HfZr3Se8 in P-4m2 by HSE06@PBE (remark: doubtful: the step to a band edge, which was taken from another method's bands, may not hold here) => calculated minimum direct energy gap 1.225 eV
Ba2BiTaO6 in P4/mmm by PBEsol => atomic volume 15.7 Å^3/atom
tetragonal HfVO4 in P-4m2, No. 115 by PBEsol => crystal density 8.139 g/cc, average nearest-neighbor distance ⟨d_NN⟩ 1.976 Å, a-axis length 3.443 Å, unit cell dimension c 5.049 Å, average distance from the V site to its 4 nearest neighbors 1.944 Å
orthorhombic Pb2FeNbO6 in Pmm2, No. 25, AFM, alternating (100) planes by r2SCAN (remark: doubtful: it includes the strain energy of another functional's geometry) => E − E_FM (reference started ferromagnetic) -419.6 meV per Fe atom
trigonal Ga6N5P in P3m1, No. 156, biaxially strained by +1% in the (0001) plane by PBEsol => N(E) within ~0.4 eV of E_F 0.044 states/eV per atom, total energy per atom referenced to zero strain 2.528 meV atom⁻¹, mean in-plane stress (negative in compression) 3.277 GPa
trigonal TaWCrC in P-3m1, No. 164, [0001] axis strained uniaxially by -2.4% by LDA => a-axis length 2.993 Å, unit cell dimension c 12.80 Å, crystal density 14.34 g/cc, average nearest-neighbor distance ⟨d_NN⟩ 2.244 Å, shortest Cr nearest-neighbour distance 2.564 Å, distance from chromium to the furthest atom in its first coordination sphere 2.993 Å
monoclinic ScB2N3 in C2/m, No. 12 by HSE06 (remark: doubtful: the step to a band edge, which was taken from another method's bands, may not hold here) => calculated E_g 0.00 eV
trigonal Ge3S2Se4 in P-3m1, No. 164 by rev-vdW-DF2 => formation energy per atom -0.18 eV per atom
tetragonal MoGeSi in P4/mmm, No. 123 by SevenNet-l3i5 (machine-learned potential) => incompressibility 202 GPa
trigonal ordered CdS0.5Se0.5 in P3m1, No. 156 by PBEsol => atomic volume 26.3 Å^3/atom
monoclinic HfGe4SiN8 in C2/m, No. 12, [001] axis strained uniaxially by -0.75% by PBEsol => calculated E_g 0.96 eV
PbCl2-type cadmium fluoride by PBE0@PBE => calculated minimum direct energy gap 5.654 eV [experimental value: CdF2 (Fm-3m): smallest direct gap 8.7 eV]
trigonal HfMo2N3 in P-3m1, No. 164 by SevenNet-l3i5 (machine-learned potential) => incompressibility 339 GPa
trigonal LiScS2 in P3m1, No. 156, biaxially strained by +1.5% in the (0001) plane by PBE+D3(BJ) => atomic volume 20.6 Å^3/atom
MgCdZn2O4 in Amm2, -2.4% biaxial strain in the (001) plane by MS2 => calculated minimum direct energy gap 0.737 eV
monoclinic ordered In0.25Ga0.25Al0.5P in Pm, No. 6, under uniaxial strain of +1.5% in the [010] direction, other dimensions fixed by r2SCAN => calculated minimum direct energy gap 1.783 eV